crystal  symmetry  system  functional  result  experiment
LiHoMgWN4  I-4  -  DFT (r2SCAN)  modulus of rigidity (G) 40 GPa; Young's modulus of elasticity 105 GPa  -
(105)-oriented TaSi2 surface  #139  -  DFT (r2SCAN)  work function 4.32 eV  TaSi2 (P6222): work function = 4.71 eV (298 K)
TiSiO4  #36  -  at 0 K, r²SCAN  max. clamped EO coefficient r_ij 26.29 pm/V; clamped n³r along the optimal direction 219.9 pm/V; max. n³r^S/ε (ε parallel to the field) 7.41 pm/V  -
(101)-oriented W4Ta3B2 surface  #65  -  DFT (r2SCAN)  work function 4.76 eV  -
Be6RhNi  #225  -  DFT (r2SCAN)  E_f -0.32 eV/atom  -
BeAsP  #33  -  hybrid DFT (HSE06)  net magnetization 0.00 Bohr magnetons per atom  -
Pt4La3  #148  -  isotropic Eliashberg theory in r²SCAN  T_c (iso. Eliashberg, r2SCAN) 0.4 K  superconducting temperature = 0.51 K (at the onset of shielding, by AC susceptibility, on a polycrystal)
AlGaO3  #194  temperature: 300, grain: 20, mass of: Al, mass: 69.7  Boltzmann equation in r²SCAN, with Al's mass set to 69.7  relative coherence contribution to the lattice thermal conductivity at 300 K (BTE, r2SCAN, one element's mass changed) 3.28 %; 4-phonon to total scattering rate ratio τ_4ph⁻¹/τ_tot⁻¹ for heat-carrying modes with one element's mass rescaled (phonon BTE, r2SCAN, 300 K) 3.6 %; phonon mean free path at 50% cumulative lattice thermal conductivity at 300 K (BTE, r2SCAN, one element's mass changed) 22.2 nm; lattice thermal conductivity along the a axis at 300 K from the Boltzmann transport equation in r2SCAN with the atomic mass of one element changed 13.40 W/m·K; b-direction κ_ph at 300 K from the Peierls–Boltzmann equation at the r²SCAN level, with one element assigned a different atomic mass 13.40 W/m·K; r²SCAN Boltzmann transport lattice thermal conductivity κ_lat along c at 300 K with an artificial mass for one element 12.16 W/m·K  -